Calculated properties

Crystal, Space group, Case, Theory, Remark, Result, measured
Si3Ge2C3, "Fmm2, No. 42", "(110) surface, 4.7 Å thick film", vdW-DF-cx, doubtful: the gap is so narrow that the bands may be crossed or inverted, calculated VBM–CBM gap 0.10 eV, -
NbW3, "Cmmm, No. 65", "(010) surface, 6.8 Å thick film", r2SCAN, -, average nearest-neighbour interatomic distance 2.727 Å; distance between the top and bottom atomic planes of the slab 4.655 Å; shortest interatomic distance 2.697 Å, -
Ca2CuO3, "Immm, No. 71", "(010) surface, 5.7 Å thick film", revPBE, -, work function φ 3.21 eV, -
Bi4SSe5, -, "Sn substituting for Bi (site 2 of 4) in a sheet, 1 in 8", PBEsol, "doubtful: the moment doesn't fit the electron count, so bands are partly filled on this k-mesh", total spin magnetic moment of the cell 0.772 μB; max. atomic spin moment ms 0.156 μB, -
Ta2NbC3, "P-3m1, No. 164", "V_C⁰ defect (next to 6 Ta), 24-site supercell, all Δμ = 0 relative to the elemental phases", PET-MAD-S 1.6 (machine-learned potential), -, formation enthalpy 0.69 eV, -
InAlNSb, "P3m1, No. 156", -, PET-OMAD-S (machine-learned potential), without LO-TO splitting, highest-frequency Γ mode without LO–TO splitting 656 cm-1, -
CSi3, "P3m1, No. 156", "V_Si⁰ defect (next to 3 C), 36 atoms per supercell", r2SCAN+D4, -, electronic density of states near the Fermi level (within about 0.4 eV) 0.115 states/eV per atom, -
Nb2VSn, "Ama2, No. 40", -, AM05, -, calculated VBM–CBM gap 0.00 eV, -
YSc5N6, "P2/m, No. 10", -, PET-MAD-S 1.6 (machine-learned potential), -, isotropic shear modulus μ (Hill approximation) 155.0 GPa; Hill Young's modulus EH 362.7 GPa; Poisson's ratio (Voigt–Reuss–Hill average) 0.170; longitudinal sound velocity vl (polycrystalline) 9.156 km s⁻¹; polycrystalline transverse sound velocity 5.774 km s⁻¹; Debye characteristic temperature from elastic data 830.1 K, -
Ir2ZnB2, I4/mmm, "(101) surface, 8.6 Å film", LAK, doubtful: it includes the strain energy of another functional's geometry, surface energy σ 1.88 J/m2, -
BN, "P-6m2, No. 187", "2D slab, 4-layer stack", HSE06@PBE, -, calculated VBM–CBM gap 5.68 eV, "BN (P-6m2): optical gap = 5.83 eV (film, 1 layer, UV-vis absorption)"
TiTa3Nb2N6, "Pm, No. 6", "V_Nb⁰ defect (site 1 of 2), 24-site supercell, all Δμ = 0 relative to the elemental phases", r2SCAN+rVV10, doubtful: it includes the strain energy of another functional's geometry, formation enthalpy 2.74 eV, -